First-principles data

1. Ge2SiN4 (space group Cc), at p = 4 GPa: PBE+D3(BJ) mean electron effective mass 0.32 electron masses
2. WVO5 (space group I4mm), at the lattice parameters of HfWO5: PW91 net magnetic moment 0.14 μB per atom
3. monoclinic dicopper tin trisulfide, (001) plane strained biaxially by -2%: PBE longest distance from Sn to its first shell of neighbours 2.545 Å, strain normal to the (001) plane 1.522 %
4. Cr3TiSi4 (space group R3): MACE-MPA-0 (machine-learned potential) formation energy -0.38 eV per atom
5. ordered Mg0.2Zn0.8O (space group I-4m2), at p = 2.5 GPa: r2SCAN theoretical smallest direct gap 1.575 eV [measured: Mg0.2Zn0.8O (alloy, Fm-3m): smallest direct gap = 4.73 eV (film, abstract says band gap)]
6. distorted antiperovskite Ca3NAs: PBEsol longest distance from Ca to its first shell of neighbours 2.375 Å
7. SnTiBa2O6 (space group P4/mmm), under uniaxial strain of +1.5% in the [100] direction: PBEsol theoretical band gap 1.80 eV
8. ScGaNAs (space group P3m1), at the lattice parameters of GaAlNAs: PBEsol density of states within about 0.2 eV of the Fermi level 0.138 states/eV per atom